{"formula": "sellaite (magnesium difluoride)", "lab value": "a = 4.623, c = 3.052 Å (tetragonal, 298 K)", "xc": "optB86b-vdW", "lattice constant a [Å]": 4.657, "lattice constant c [Å]": 3.074}
{"formula": "hexagonal Fe₂BP₃O₁₂", "sg": "P6₃/m, hexagonal", "lab value": "a = 8.031, c = 7.409 Å (hexagonal)", "xc": "HSE06", "lattice constant a [Å]": 8.087, "lattice constant c [Å]": 7.441}
{"formula": "orthorhombic BaMnF₄ (barium manganese tetrafluoride)", "sg": "Cmc2₁, orthorhombic", "lab value": "a = 4.219, b = 15.098, c = 6.001 Å (245 K, diffraction, on the paper's own axes)", "xc": "AM05", "lattice constant a [Å]": 4.210, "lattice constant b [Å]": 15.229, "lattice constant c [Å]": 5.984}
{"formula": "orthorhombic CsPbI₂Br", "sg": "Pnma, orthorhombic", "xc": "PBE0", "lattice constant a [Å]": 9.063, "lattice constant b [Å]": 11.750, "lattice constant c [Å]": 8.723}
{"formula": "UAs2", "sg": "P4/nmm", "lab value": "a = 3.954, c = 8.116 Å (Cu2Sb type (C38), X-ray powder diffraction)", "xc": "RPBE", "lattice constant a [Å]": 3.995, "lattice constant c [Å]": 8.156}
{"formula": "IrS2", "sg": "Pnma", "lab value": "a = 19.791, b = 3.567, c = 5.624 Å (diffraction, on the paper's own axes)", "xc": "r²SCAN+D3", "lattice constant a [Å]": 19.835, "lattice constant b [Å]": 3.567, "lattice constant c [Å]": 5.626}
{"formula": "LuAg2", "sg": "I4/mmm", "lab value": "a = 3.628, c = 9.113 Å (MoSi2 type)", "xc": "SCAN", "lattice constant a [Å]": 3.611, "lattice constant c [Å]": 9.036}
{"formula": "PdSn2", "sg": "I41/acd", "lab value": "a = 6.491, c = 24.353 Å (diffraction)", "xc": "HSE06+D3", "lattice constant a [Å]": 6.446, "lattice constant c [Å]": 23.754}
{"formula": "orthorhombic SbSeI (antimony selenide iodide)", "sg": "Pnma, orthorhombic", "lab value": "a = 8.708, b = 4.131, c = 10.422 Å (on the paper's own axes)", "xc": "r²SCAN-L", "lattice constant a [Å]": 9.033, "lattice constant b [Å]": 4.171, "lattice constant c [Å]": 10.820}
{"formula": "kesterite-type CZGSe", "lab value": "a = 5.61 Å (X-ray diffraction)", "xc": "revPBE+D3", "lattice constant a [Å]": 5.552, "lattice constant c [Å]": 11.031}
{"formula": "CsB3O5", "sg": "P212121", "lab value": "a = 6.213, b = 8.521, c = 9.17 Å (diffraction, on the paper's own axes)", "xc": "vdW-DF3-opt2", "lattice constant a [Å]": 6.194, "lattice constant b [Å]": 8.505, "lattice constant c [Å]": 9.096}
{"formula": "Heusler Ni₂NbAl", "lab value": "a = 5.97 Å", "xc": "OFR2", "lattice constant a [Å]": 5.933}
{"formula": "full-Heusler LiPd₂Ge", "lab value": "a = 6.008 Å (Heusler L21, 300 K, powder XRD)", "xc": "revPBE", "lattice constant a [Å]": 6.124}
{"formula": "Th3N4", "sg": "R-3m", "lab value": "a = 3.873, c = 27.384 Å (diffraction)", "xc": "vdW-DF-cx", "lattice constant a [Å]": 3.867, "lattice constant c [Å]": 26.953}
{"formula": "zircon-type europium vanadate", "lab value": "a = 7.236, c = 6.365 Å (tetragonal zircon-type, 300 K, powder XRD)", "xc": "BEEF-vdW", "lattice constant a [Å]": 7.406, "lattice constant c [Å]": 6.493}
{"formula": "bcc potassium metal", "lab value": "a = 5.31 Å (bcc, 293 K)", "xc": "HSEsol", "lattice constant a [Å]": 5.272}
{"formula": "Tl2Te3", "sg": "Cc", "xc": "SCAN", "lattice constant a [Å]": 11.987, "lattice constant b [Å]": 6.756, "lattice constant c [Å]": 10.280, "cell angle β [degrees]": 121.58}
{"formula": "alpha-trimagnesium diantimonide", "lab value": "a = 4.573, c = 7.229 Å (trigonal A-type La2O3 structure, 298 K)", "xc": "r²SCAN+D4", "lattice constant a [Å]": 4.551, "lattice constant c [Å]": 7.211}
{"formula": "orthorhombic Na₂W₂O₇ (disodium ditungstate)", "sg": "Cmce, orthorhombic", "lab value": "a = 7.216, b = 11.899, c = 14.716 Å (diffraction, on the paper's own axes)", "xc": "RPBE", "lattice constant a [Å]": 7.339, "lattice constant b [Å]": 12.414, "lattice constant c [Å]": 15.403}
{"formula": "cristobalite-type boron orthophosphate", "lab value": "a = 4.34, c = 6.65 Å (tetragonal, ordered low-cristobalite superstructure, 293 K, powder X-ray diffraction with LaB6 standard)", "xc": "r²SCAN+D3", "lattice constant a [Å]": 4.317, "lattice constant c [Å]": 6.654}
{"formula": "orthorhombic ErBiW₂O₉", "sg": "Pnma, orthorhombic", "lab value": "a = 32.112, b = 5.64, c = 3.958 Å (293 K, diffraction, on the paper's own axes)", "xc": "HSEsol", "lattice constant a [Å]": 31.681, "lattice constant b [Å]": 5.583, "lattice constant c [Å]": 3.888}
{"formula": "ceria (cerium(IV) oxide)", "lab value": "a = 5.411 Å (fluorite, powder, after six TPR/OSC redox cycles, XRD)", "xc": "r²SCAN", "lattice constant a [Å]": 5.441}
{"formula": "caesium nitrate-II", "lab value": "a = 10.902, c = 7.74 Å (diffraction)", "xc": "SCAN", "lattice constant a [Å]": 10.818, "lattice constant c [Å]": 7.669}
{"formula": "chalcopyrite magnesium silicon diphosphide", "sg": "I-42d, tetragonal", "lab value": "a = 5.72, c = 10.12 Å (chalcopyrite, 298 K)", "xc": "r²SCAN-L", "lattice constant a [Å]": 5.684, "lattice constant c [Å]": 10.228}